DFT results

[GGA-PBEsol] monoclinic Ba₄P₂IBr (P2/m, no. 10): formation energy per atom = -1.59 eV/atom
[SG4] tetragonal In₄NP₃ (P4̄m2, no. 115): formation energy per atom = -0.01 eV/atom
[BLYP] PdGe (P4/nmm): formation energy per atom = -0.27 eV/atom
[HSE06 hybrid DFT] rhombohedral Ba₂Mg₃Ge (R3̄m, no. 166): formation energy per atom = -0.22 eV/atom
[WC] tetragonal CsCaTlF₄ (I4mm, no. 107): formation energy per atom = -2.89 eV/atom
[DFT-LDA] monoclinic AgBi₂PO₆ (P2/m, no. 10): formation energy per atom = -0.72 eV/atom
[HSE06 hybrid DFT] Sn2Ge2Te3Se5 (P1) (remark: doubtful: it includes the strain energy of another functional's geometry): formation energy per atom = -0.22 eV/atom
[PET-MAD-S 1.6 (machine-learned potential)] Cd2MgSTe2 (Imm2): formation energy per atom = -0.85 eV/atom
[WC] Cd3S2Se (P63mc) (remark: doubtful: it includes the strain energy of another functional's geometry): formation energy per atom = -0.62 eV/atom
[optB88-vdW] monoclinic As₄SeS₃Cl₄ (Cm, no. 8) (remark: doubtful: it includes the strain energy of another functional's geometry): formation energy per atom = -0.50 eV/atom
[DFT-LDA] tetragonal Al₄SnSiSe₂ (I4̄, no. 82): formation energy per atom = -0.25 eV/atom
[MACE-MPA-0+D3(BJ) (machine-learned potential)] LaBiO2Se (I4mm): formation energy per atom = -2.23 eV/atom
[rSCAN] hexagonal TiNiP (P6̄m2, no. 187): formation energy per atom = -1.01 eV/atom
[DFT-LDA] yavapaiite-type SrGeP₂O₈ (C2/m, no. 12): formation energy per atom = -2.62 eV/atom
[r2SCAN meta-GGA] rhombohedral Sr₃CaN₂Cl₂ (R3̄m, no. 166): formation energy per atom = -1.66 eV/atom
[rSCAN] cubic barium silicofluoride (Fm3̄m, no. 225) (remark: doubtful: it includes the strain energy of another functional's geometry): formation energy per atom = -3.72 eV/atom [observed: BaSiF6 (R-3m): formation enthalpy -2894 kJ/mol (298 K)]
[DFT-LDA] tetragonal Cd₄Cu₄As₃P (I4mm, no. 107) (remark: doubtful: it includes the strain energy of another functional's geometry): formation energy per atom = 0.02 eV/atom
[vdW-DF3-opt2] monoclinic ordered P₂Se₀.₂₅S₀.₇₅ (Cm, no. 8): formation energy per atom = -0.09 eV/atom
[GGA-PBEsol] rhombohedral Al₄BNP₄ (R3m, no. 160): formation energy per atom = -0.43 eV/atom
[GGA-PBEsol] hexagonal Ti₄Al₃ (P6/mmm, no. 191): formation energy per atom = -0.36 eV/atom
[PET-OMAD-S (machine-learned potential)] tetragonal CuCd₂GaS₄ (I4̄, no. 82): formation energy per atom = -0.62 eV/atom
[r2SCAN meta-GGA] orthorhombic Mo₂VN₃ (Amm2, no. 38): formation energy per atom = -0.73 eV/atom
[GGA-PBEsol] rhombohedral Au₂CuSb₂Sn (R3m, no. 160): formation energy per atom = 0.02 eV/atom
[GGA-PBEsol] tetragonal HfMoGa (I4mm, no. 107): formation energy per atom = -0.24 eV/atom
[r2SCAN meta-GGA] rhombohedral Ca₂CdTeO₆ (R3, no. 146): formation energy per atom = -2.15 eV/atom
[r²SCAN+rVV10] rhombohedral ordered Sn₁.₅Si₁.₅N₄ (R3̄m, no. 166): formation energy per atom = -0.48 eV/atom
[rev-vdW-DF2] hexagonal cesium cadmium trichloride (P6₃/mmc, no. 194) (remark: doubtful: it includes the strain energy of another functional's geometry): formation energy per atom = -1.65 eV/atom [observed: CsCdCl3 (6-layer polytype, P63/mmc): formation enthalpy -873 kJ/mol (powder, 298.1 K, solution calorimetry)]
[AM05] rhombohedral TaSiCSn (R3m, no. 160): formation energy per atom = 0.72 eV/atom
[r²SCAN+rVV10+SOC] rhombohedral PdPtH₆ (R3̄, no. 148): formation energy per atom = 0.09 eV/atom
[r²SCAN+SOC] trigonal Ta₂Mo₂CN (P3̄m1, no. 164): formation energy per atom = -0.43 eV/atom
[r2SCAN meta-GGA] hexagonal K₄Na₂AsSb (P6̄m2, no. 187): formation energy per atom = -0.54 eV/atom
[optB88-vdW] monoclinic AgHfPO₅ (C2/c, no. 15) (remark: doubtful: it includes the strain energy of another functional's geometry): formation energy per atom = -2.57 eV/atom